Simulation summary

Crystal  Space group  Case  Method  Remark  Calculated bandgap [eV]  experiment
V2AlC  -  (11-20) film, about 7 Å thick (on the ordered crystal's own axes), with In for the outermost Al  HSE06  -  0.00  -
(11-20) trigonal CsPbBiCl₆ surface  P312  7.3 Å thick layer  PBEsol  -  3.45  -
BaLa5Sb6  C2/m  (010) surface, 6.9 Å film  HSEsol  -  0.00  -
(001) tetragonal Sr₂IrN₂ surface  I4/mmm  12.4 Å thick layer  r2SCAN+SOC  -  0.00  -
TiNbVIr  -  (110)-oriented film, ca. 13 Å thick  SG4  -  0.00  -
(100) monoclinic PtTe₅ surface  P2/m  5.1 Å thick layer  vdW-DF3-opt2  -  0.00  -
Ag3Sn  Imm2  -  HISS  -  0.00  Ag3Sn (Pmmn): band gap 0 eV (a metal, no gap)
tetragonal ordered Cd₀.₆Zn₀.₄Te  I-4m2  -  HSE06  -  1.66  Cd0.6Zn0.4Te (alloy, F-43m): band gap 1.84 eV (film, 4.5 K, exciton photoluminescence plus binding energy)
LaIrAl₃  -  (100)-oriented film, about 9 Å thick, with indium in place of the outermost aluminum  HISS+SOC  -  0.00  -
Hf3Ir2RhAl3  P-62m  (10-10) surface, 18.6 Å film  HISS  -  0.00  -
(10-11) rhombohedral RuIr₄ surface  R-3m  4.7 Å thick layer  HSE06  -  0.00  -
MgTi  P4/nmm  (101) surface, 10.9 Å film  HSE06  -  0.00  -
BiAlO₃  -  (100)-oriented film, ca. 8 Å thick, in the ordered crystal's own setting  HSEsol  -  3.47  -
LiCu2SbS4  Pc  -  PBEsol  doubtful: the gap is so narrow that the bands may be crossed or inverted  0.10  -
(10-10) trigonal Zn₂Al₇ surface  P-31m  8.5 Å thick layer  HSE06  -  0.00  -
hcp Sn  P63/mmc  -  HSE06  -  0.00  Sn (α): band gap 0.0 eV (300 K, direct)
TiGeO₄  -  (100)-oriented film, thickness: approx. 9 Å, indexing: ordered cell, substitution: Sn for outermost Ti  HSE12s+SOC  -  3.60  -
K2IrBr6  Fm-3m  -  HISS+SOC  -  0.00  -
monoclinic CuHg₂BSe₄  C2  -  HSE06  -  0.73  -
orthorhombic Be₄SO₃  Imma  -  HSE06  -  5.53  -
hexagonal Ca₃WN₃  P6₃/m  -  HSE06  -  0.00  -
(100) monoclinic LaHfNbN₃ surface  P2₁/m  5.6 Å thick layer  HSE06  -  0.00  -
(001) monoclinic Ni₃Si₄ surface  C2/m  17.9 Å thick layer  r2SCAN+rVV10  -  0.00  -
GdCu2In  -  (110) film, about 9 Å thick  HSE06  -  0.00  -
AlSiS3  P-31m  -  DD-r2SCANH  -  3.66  -
ScPtGaAl  Cmc21  -  r2SCAN+SOC  -  0.00  -
orthorhombic ErCoSi₂  Cmcm  -  rVV10+U  -  0.00  -
(001) orthorhombic HfAuIn surface  Cmcm  6.8 Å thick layer  HSE06  -  0.00  -
monoclinic In₂Al₂PSb₃  Cm  -  HSEsol  -  0.81  -
(100) orthorhombic SrPtGa₃ surface  Cmcm  12.6 Å thick layer  HSEsol  -  0.00  -
monoclinic NbMoS₃Se  Pm  -  HSE06+D3(BJ)  -  0.00  -
(100) orthorhombic VRh surface  Cmmm  11.5 Å thick layer  HSE06  -  0.00  -